{"formula": "lanthanum indium copper telluride LaInCu₂Te₄", "sg": "P2/m, monoclinic", "xc": "HSE06", "energy at which optical absorption first reaches 10 per micrometre [eV]": 1.611, "reflectance (589 nm) [%]": 35.86, "refractive index at a wavelength of 589 nm": 3.773, "extinction coefficient k at 589 nm": 0.866, "refractive index at a wavelength of 193 nm": 1.535, "extinction coefficient k at 193 nm": 2.056}
{"formula": "gallium hydride Ga₅H₉", "sg": "I4mm, tetragonal", "case": "at 1 GPa", "xc": "TASK", "energy at which optical absorption first reaches 10 per micrometre [eV]": 3.557, "reflectance (589 nm) [%]": 12.21, "refractive index at a wavelength of 589 nm": 2.075, "extinction coefficient k at 589 nm": 0.000, "refractive index at a wavelength of 193 nm": 1.752, "extinction coefficient k at 193 nm": 1.031}
{"formula": "calcium tin selenide Ca₂SnSe₄", "sg": "Cmmm, orthorhombic", "xc": "HLE17", "energy at which optical absorption first reaches 10 per micrometre [eV]": 2.200, "reflectance (589 nm) [%]": 21.68, "refractive index at a wavelength of 589 nm": 2.653, "extinction coefficient k at 589 nm": 0.453, "refractive index at a wavelength of 193 nm": 2.071, "extinction coefficient k at 193 nm": 2.414}
{"formula": "lanthanum aluminum selenide LaAlSe₂", "sg": "Cm, monoclinic", "case": "at 1.5 GPa", "xc": "GW (G0W0@r2SCAN)", "energy at which optical absorption first reaches 10 per micrometre [eV]": 2.250, "reflectance (589 nm) [%]": 34.33, "refractive index at a wavelength of 589 nm": 3.804, "extinction coefficient k at 589 nm": 0.303, "refractive index at a wavelength of 193 nm": 2.519, "extinction coefficient k at 193 nm": 2.067}
{"formula": "cobalt(III) chloride", "sg": "R-3, rhombohedral", "xc": "GW (G0W0@HSE06)", "energy at which optical absorption first reaches 10 per micrometre [eV]": 4.697, "reflectance (589 nm) [%]": 13.36, "refractive index at a wavelength of 589 nm": 2.152, "extinction coefficient k at 589 nm": 0.000, "refractive index at a wavelength of 193 nm": 2.186, "extinction coefficient k at 193 nm": 1.571}
{"formula": "Ba2La2O5", "sg": "P21/c", "xc": "HSE06", "energy at which optical absorption first reaches 10 per micrometre [eV]": 5.798, "reflectance (589 nm) [%]": 11.55, "refractive index at a wavelength of 589 nm": 2.029, "extinction coefficient k at 589 nm": 0.000, "refractive index at a wavelength of 193 nm": 2.823, "extinction coefficient k at 193 nm": 0.555}
{"formula": "trirutile Ta₂VO₆", "xc": "HSE06", "remark": "not the ground state", "energy at which optical absorption first reaches 10 per micrometre [eV]": 1.618, "reflectance (589 nm) [%]": 27.41, "refractive index at a wavelength of 589 nm": 2.653, "extinction coefficient k at 589 nm": 1.129, "refractive index at a wavelength of 193 nm": 2.394, "extinction coefficient k at 193 nm": 1.202}
{"formula": "tetragonal BiOBr", "sg": "P4/nmm", "case": "-1.5% biaxial strain in the (001) plane", "expt.": "BiOBr (layered BiOBr, P4/nmm): refractive index 2.2 (nanostructure, at 1550 nm, in the basal plane, spectral ellipsometry)", "xc": "rev-vdW-DF2", "energy at which optical absorption first reaches 10 per micrometre [eV]": 3.319, "reflectance (589 nm) [%]": 23.89, "refractive index at a wavelength of 589 nm": 2.913, "extinction coefficient k at 589 nm": 0.000, "refractive index at a wavelength of 193 nm": 1.412, "extinction coefficient k at 193 nm": 2.216}
{"formula": "CuBSSe", "sg": "Cc", "xc": "HSE06", "energy at which optical absorption first reaches 10 per micrometre [eV]": 3.850, "reflectance (589 nm) [%]": 21.89, "refractive index at a wavelength of 589 nm": 2.758, "extinction coefficient k at 589 nm": 0.000, "refractive index at a wavelength of 193 nm": 2.349, "extinction coefficient k at 193 nm": 1.793}
{"formula": "Mg3Zn3Se5Te", "sg": "P3m1", "xc": "SCAN0", "energy at which optical absorption first reaches 10 per micrometre [eV]": 4.564, "reflectance (589 nm) [%]": 15.06, "refractive index at a wavelength of 589 nm": 2.268, "extinction coefficient k at 589 nm": 0.000, "refractive index at a wavelength of 193 nm": 2.991, "extinction coefficient k at 193 nm": 1.299}
{"formula": "AgH₄WNSe₄", "sg": "I-4, tetragonal", "case": "on the lattice of AgH4WNS4", "xc": "rev-vdW-DF2", "energy at which optical absorption first reaches 10 per micrometre [eV]": 1.375, "reflectance (589 nm) [%]": 30.95, "refractive index at a wavelength of 589 nm": 2.929, "extinction coefficient k at 589 nm": 1.237, "refractive index at a wavelength of 193 nm": 1.925, "extinction coefficient k at 193 nm": 1.390}
{"formula": "BaAlInPo₄", "sg": "I222, orthorhombic", "xc": "HSE06", "energy at which optical absorption first reaches 10 per micrometre [eV]": 2.214, "reflectance (589 nm) [%]": 34.87, "refractive index at a wavelength of 589 nm": 3.873, "extinction coefficient k at 589 nm": 0.196, "refractive index at a wavelength of 193 nm": 1.333, "extinction coefficient k at 193 nm": 2.090}
{"formula": "potassium gold titanium selenide K₂Au₂TiSe₄", "sg": "C222, orthorhombic", "case": "on the lattice of K2Ag2TiSe4", "xc": "GGA-PBEsol", "energy at which optical absorption first reaches 10 per micrometre [eV]": 1.754, "reflectance (589 nm) [%]": 34.28, "refractive index at a wavelength of 589 nm": 3.487, "extinction coefficient k at 589 nm": 1.044, "refractive index at a wavelength of 193 nm": 1.961, "extinction coefficient k at 193 nm": 1.482}
{"formula": "ordered Ga₀.₅Al₀.₅P₀.₆₂₅As₀.₃₇₅", "sg": "Pmm2, orthorhombic", "xc": "PBEsol+D3(BJ)", "energy at which optical absorption first reaches 10 per micrometre [eV]": 2.582, "reflectance (589 nm) [%]": 33.69, "refractive index at a wavelength of 589 nm": 3.764, "extinction coefficient k at 589 nm": 0.100, "refractive index at a wavelength of 193 nm": 1.215, "extinction coefficient k at 193 nm": 2.810}
{"formula": "K₂PdBr₃Cl", "sg": "Amm2, orthorhombic", "xc": "DD-r2SCANH", "energy at which optical absorption first reaches 10 per micrometre [eV]": 5.638, "reflectance (589 nm) [%]": 6.613, "refractive index at a wavelength of 589 nm": 1.692, "extinction coefficient k at 589 nm": 0.000, "refractive index at a wavelength of 193 nm": 1.766, "extinction coefficient k at 193 nm": 0.761}
{"formula": "silicon tetrachloride", "sg": "I-43m, cubic", "case": "at 1 GPa", "xc": "r2SCAN+D3(BJ)", "energy at which optical absorption first reaches 10 per micrometre [eV]": 6.894, "reflectance (589 nm) [%]": 6.688, "refractive index at a wavelength of 589 nm": 1.698, "extinction coefficient k at 589 nm": 0.000, "refractive index at a wavelength of 193 nm": 2.091, "extinction coefficient k at 193 nm": 0.002}
{"formula": "lead bismuth niobium oxide Pb₂BiNbO₆", "sg": "C2/m, monoclinic", "xc": "M06-SX", "energy at which optical absorption first reaches 10 per micrometre [eV]": 4.055, "reflectance (589 nm) [%]": 19.24, "refractive index at a wavelength of 589 nm": 2.563, "extinction coefficient k at 589 nm": 0.000, "refractive index at a wavelength of 193 nm": 2.373, "extinction coefficient k at 193 nm": 1.792}
{"formula": "GeCl3", "sg": "R-3", "case": "at 4 GPa", "xc": "HSE06+D3", "energy at which optical absorption first reaches 10 per micrometre [eV]": 5.071, "reflectance (589 nm) [%]": 9.336, "refractive index at a wavelength of 589 nm": 1.880, "extinction coefficient k at 589 nm": 0.000, "refractive index at a wavelength of 193 nm": 2.421, "extinction coefficient k at 193 nm": 0.200}
{"formula": "PdGeS₃", "sg": "C2/m, monoclinic", "xc": "r2SCAN+rVV10", "energy at which optical absorption first reaches 10 per micrometre [eV]": 2.154, "reflectance (589 nm) [%]": 32.66, "refractive index at a wavelength of 589 nm": 3.622, "extinction coefficient k at 589 nm": 0.389, "refractive index at a wavelength of 193 nm": 2.214, "extinction coefficient k at 193 nm": 1.493}
{"formula": "Sr₅BiPO₂", "sg": "Cm, monoclinic", "case": "on the lattice of Ba5BiPO2", "xc": "HSE06", "energy at which optical absorption first reaches 10 per micrometre [eV]": 1.997, "reflectance (589 nm) [%]": 30.33, "refractive index at a wavelength of 589 nm": 3.314, "extinction coefficient k at 589 nm": 0.644, "refractive index at a wavelength of 193 nm": 1.218, "extinction coefficient k at 193 nm": 1.200}
{"formula": "palladium tin sulfide Pd₂SnS₆", "sg": "C2/m, monoclinic", "xc": "LDA", "energy at which optical absorption first reaches 10 per micrometre [eV]": 1.018, "reflectance (589 nm) [%]": 52.90, "refractive index at a wavelength of 589 nm": 3.823, "extinction coefficient k at 589 nm": 3.035, "refractive index at a wavelength of 193 nm": 1.845, "extinction coefficient k at 193 nm": 1.522}
{"formula": "Ge", "sg": "P43212", "case": "-1.5% biaxial strain in the (100) plane", "expt.": "unstrained Ge (Fd-3m): refractive index 4 (rounded)", "xc": "LDA", "energy at which optical absorption first reaches 10 per micrometre [eV]": 0.990, "reflectance (589 nm) [%]": 65.33, "refractive index at a wavelength of 589 nm": 6.120, "extinction coefficient k at 589 nm": 4.462, "refractive index at a wavelength of 193 nm": 0.768, "extinction coefficient k at 193 nm": 2.570}
{"formula": "ε-molybdenum trioxide", "case": "-0.5% biaxial strain in the (001) plane", "expt.": "unstrained MoO3 (Pnma): refractive index 2.3", "xc": "MS-B86bl", "energy at which optical absorption first reaches 10 per micrometre [eV]": 3.235, "reflectance (589 nm) [%]": 21.44, "refractive index at a wavelength of 589 nm": 2.725, "extinction coefficient k at 589 nm": 0.000, "refractive index at a wavelength of 193 nm": 1.558, "extinction coefficient k at 193 nm": 1.177}
{"formula": "PbNb2O6", "sg": "Pmma", "expt.": "PbNb2O6 (phase not stated): refractive index 2.4 (at 671 nm, least principal value)", "xc": "HSE06", "energy at which optical absorption first reaches 10 per micrometre [eV]": 4.011, "reflectance (589 nm) [%]": 17.32, "refractive index at a wavelength of 589 nm": 2.426, "extinction coefficient k at 589 nm": 0.000, "refractive index at a wavelength of 193 nm": 2.036, "extinction coefficient k at 193 nm": 1.988}